Calculated properties

At the PBEsol level, the (010) NiPdGe2 surface in P2_1/m (3.5 Å film) shows a work function of 4.65 eV.

According to PBE, SiO2 in Cc has a cell length a of 5.102 Å, a lattice constant b of 8.784 Å, a unit-cell parameter c of 8.421 Å, a ρ of 2.116 g/cm^3, a ⟨dNN⟩ of 1.622 Å and a ∠(a, c) of the conventional cell of 91.39 °. Experimentally, it has a = 18.49, b = 4.991 Å (single crystal, single-crystal X-ray diffraction, on the paper's own axes) and a density of 2.3 g/cm³ (tridymite).

At the MACE-MPA-0 (machine-learned potential) level, a neutral Se-site vacancy (V_Se) in WTaS3Se in P3m1 (24-atom cell, from the pure elements) (remark: doubtful: it includes the strain energy of another functional's geometry) shows a defect formation energy of 2.35 eV.

At the PBE level, the (010) monoclinic calcium carbide-II surface (6.1 Å film) shows an electron affinity (EA) of 3.13 eV.

At the PET-OMat-S (machine-learned potential) level, a neutral Ge-on-S antisite (Ge_S) in Ge4SSe3 in Pm (32-atom cell, from the pure elements) (remark: doubtful: it includes the strain energy of another functional's geometry) shows a defect formation energy of 2.08 eV.

At the LDA (VWN) level, the (110) surface of gamma-TiAl in P4/mmm (8.0 Å film) shows a calculated band gap Eg of 0.00 eV. As measured, bulk TiAl (phase not stated) has a band gap of 0 eV (metallic, no gap).

At the PET-MAD-S 1.6 (machine-learned potential) level, an As dopant on a S site (As_S) (next to 3 Sn) in SnTiS2Te2 in P3m1 (1 in 8) (remark: doubtful: it includes the strain energy of another functional's geometry) shows an energy of substitution of 1.09 eV.

According to WC, the (100) Hg2Cd3SeTe4 surface in I-4m2 (7.0 Å film) has an ionization potential of 5.09 eV.

At the PBEsol level, AlGa2In2As5 in Cm shows a ρ of 5.160 g/cm^3, a ⟨dNN⟩ of 2.486 Å, a cell length a of 13.67 Å, a lattice constant b of 4.122 Å, a unit-cell parameter c of 10.11 Å and a ∠(a, c) of the conventional cell of 119.4 °.

At the PBE level, a neutral Sc-site vacancy (V_Sc) in B2 CuSc (32-atom cell) shows an avg. 1NN radial relaxation around the defect (+ outward, − inward) of 0.121 Å and a largest displacement magnitude among host-lattice atoms of 0.130 Å.

According to SevenNet-l3i5 (machine-learned potential), GeSiCSn in P3m1 has a mean atomic volume of 18.5 Å³/atom.

At the r2SCAN level, the (010) strontium sulfite surface in P2_1/m (7.9 Å film) shows an ionization potential of 5.88 eV.

At the LDA level, W2SSe2Te in P3m1 shows a calculated largest spacing between adjacent energy levels near the Fermi level of 0.529 eV and a calculated HOMO-LUMO gap of 0.529 eV.

At the LDA level, the (111) cubic lithium sulfide surface (6.6 Å film) shows a calculated band gap Eg of 3.46 eV.

At the PBEsol level, the (001) distrontium cuprate surface in Immm (12.5 Å film) shows a work function of 2.14 eV.

According to PBE, PtWTa2Si3Ge in Pm has an E_form of -0.14 eV/atom.

At the PBEsol level, Ti2ZrHfSi4 in Pm shows a cell length a of 5.121 Å, a lattice constant b of 3.692 Å, a unit-cell parameter c of 6.671 Å, a ρ of 6.291 g/cm^3, a ⟨dNN⟩ of 2.519 Å and an average bond length from Hf to its 7 closest atoms of 2.738 Å.

According to HSE06@PBE, Al2GaIn5P8 in Fmm2 has a calculated band gap Eg of 2.08 eV.

At the r2SCAN level, a Ge dopant on an Al site (Ge_Al) in SnAlZr6 in Pm-3 (1 in 4) shows an energy of substitution of -0.43 eV.

At the r2SCAN level, VNbB4 in Immm shows an electronic density of states near the Fermi level (within about 0.4 eV) of 0.361 states/eV per atom.

According to LDA, the (100) TiHfGeSi3 surface in C2 (4.3 Å film) has a surface formation energy of 1.77 J/m².

At the LDA level, the (100) AlInN2 surface in Pmn2_1 (6.6 Å film) shows a calculated band gap Eg of 1.30 eV. As measured, Al0.5In0.5N (alloy, wurtzite, P63mc) has an optical gap of 2.56 eV (film, sputtered on sapphire, degenerate n-type 10^20-10^21 cm-3, Burstein-Moss shifted).

According to PBE, a neutral As vacancy (site 2 of 6) in Ga7AlAs8 in Cm (32-atom cell) has an avg. 1NN radial relaxation around the defect (+ outward, − inward) of -0.119 Å and a largest displacement magnitude among host-lattice atoms of 0.413 Å.

According to PBEsol, the (010) surface of TiRe in Cmmm (18.2 Å film) has an electronic density of states near the Fermi level (within about 0.2 eV) of 1.148 states/eV per atom.